First-principles data

La$_{5}$As$_{4}$S in I4/mmm, No. 139 by r²SCAN+D4 → atomic volume 28.7 Å^3/atom
TaSiP in P4/nmm, (100) surface, 10.2 Å film by r²SCAN → average distance from each atom to its closest neighbor 2.503 Å, separation of the film's two opposite outermost atomic planes 8.710 Å, minimum interatomic distance 2.428 Å
CuInTe$_{2}$ in I$\bar{4}$2d, No. 122, point defect Ga$_\text{In}$, substitution level 1/8 by LDA → calculated energy separation between the highest filled and lowest empty states 0.027 eV
RhSb3Se3S5 in Cm by rev-vdW-DF2 → atomic volume 23.2 Å^3/atom
ZrPd$_{2}$Ag in P4/mmm, No. 123, neutral point defect V$_\text{Pd}$, calculated in a cell of 32 atoms by PBEsol → D(E) averaged from about 0.4 eV below to about 0.4 eV above E$_{F}$ 0.452 states/eV per atom
GaAl$_{3}$N$_{4}$ in I$\bar{4}$2m, No. 121, neutral point defect H$_\text{i}$, calculated in a cell of 40 atoms by r²SCAN → largest host-atom relaxation distance 0.152 Å
Ga$_{3}$AlSeTe$_{5}$ in Cm, No. 8, point defect Bi$_\text{Te}$ (site 2 of 5), substitution level 1/15 by PET-OMat-S (machine-learned potential) → ΔE$_{sub}$ 0.98 eV
Sb$_{4}$In$_{2}$SeS$_{7}$Cl$_{2}$ in P1, No. 1 by PET-OMAD-S (machine-learned potential) → K$_{0}$ 50 GPa
HfZr$_{3}$Se$_{6}$Te$_{2}$ in P3m1, No. 156, point defect Bi$_\text{Se}$ (site 2 of 6), substitution level 1/18 by r²SCAN+D3(BJ) → lattice parameter along the a axis 3.823 Å, unit-cell edge length c 25.48 Å, average distance from the dopant site to its 3 nearest neighbors 2.931 Å, change in average atomic volume 0.373 %
BaIr2As2 in I4/mmm, (100) surface, 8.1 Å film by optB88-vdW → D(E) averaged from about 0.2 eV below to about 0.2 eV above E$_{F}$ 0.306 states/eV per atom
Ga$_{5}$AlN$_{6}$ in Pm, No. 6 by PBEsol+D3(BJ) → calculated largest E$_{g}$ near the Fermi energy 2.128 eV, calculated energy separation between the highest filled and lowest empty states 2.128 eV
Ta3Cu2AuZn6 in Cmmm by HSE06 → atomic volume 15.0 Å^3/atom
Sn$_{3}$Ge$_{4}$Si$_{5}$ in Cm, No. 8, point defect Sb$_\text{Sn}$ (next to 2 Ge, 1 Si and 1 Sn), substitution level 1/6 by SCAN → D(E) averaged from about 0.4 eV below to about 0.4 eV above E$_{F}$ 0.205 states/eV per atom
TaO$_{2}$ in P2$_{1}$/c, No. 14, (0 1 0) surface, 4.8 Å thick film by HSE06 → calculated lowest direct bandgap 1.163 eV [measured: TaO2 (P42/mnm): band gap = 0.3 eV (film, spectroscopic ellipsometry)]
Rb2ReCl6 in Fm-3m, neutral Re vacancy, 36-atom cell by r²SCAN (remark: not the ground state) → net spin magnetization integrated over the cell 5 μB, largest atomic spin magnetic moment 1.539 μB
Co2PtPdSi2 in P4mm, Fe substituting for Co, 25% Fe by r²SCAN → lattice parameter along the a axis 3.538 Å, unit-cell edge length c 6.117 Å, average distance from the dopant site to its 12 nearest neighbors 2.569 Å, change in average atomic volume 1.632 %
CaMgY2 in P4/mmm, (110) surface, 7.9 Å film by r²SCAN → average distance from each atom to its closest neighbor 3.326 Å, separation of the film's two opposite outermost atomic planes 5.556 Å, minimum interatomic distance 3.106 Å
MgZn$_{5}$O$_{6}$ in C2/m, No. 12, neutral point defect Mg$_\text{Zn}$ (site 1 of 3), 36-atom supercell, elemental reference states by r²SCAN → defect formation energy -2.90 eV
CuBO$_{2}$ in I$\bar{4}$2d, No. 122, point defect Al$_\text{B}$, substitution level 1/10 by DD-RSH-CAM → calculated largest E$_{g}$ near the Fermi energy 4.763 eV, calculated energy separation between the highest filled and lowest empty states 4.763 eV
Li$_{2}$CdSiSe$_{2}$STe in Cm, No. 8 by LDA (remark: doubtful: it includes the strain energy of another functional's geometry) → mixing energy relative to Li$_{2}$CdSiSe$_{3}$Te and Li$_{2}$CdSiS$_{3}$Te in the Cm structure -4.462 meV/atom
Fr$_{4}$HfTe$_{4}$ in I$\bar{4}$2m, No. 121 by HSE06 → m$_{e}$* 0.39 m_e
MgScRhZn in F$\bar{4}$3m, No. 216, (1 1 0) surface, 11.3 Å thick film by BLYP (remark: doubtful: it includes the strain energy of another functional's geometry) → specific surface energy 0.81 J/m2
NbSeSI$_{2}$ in P$\bar{1}$, No. 2 by mTASK → m$_{e}$* 1.44 m_e
BiInSb$_{2}$Te$_{6}$ in Cm, No. 8, point defect Br$_\text{Te}$ (site 3 of 6), substitution level 1/18 by rVV10 → D(E) averaged from about 0.4 eV below to about 0.4 eV above E$_{F}$ 0.322 states/eV per atom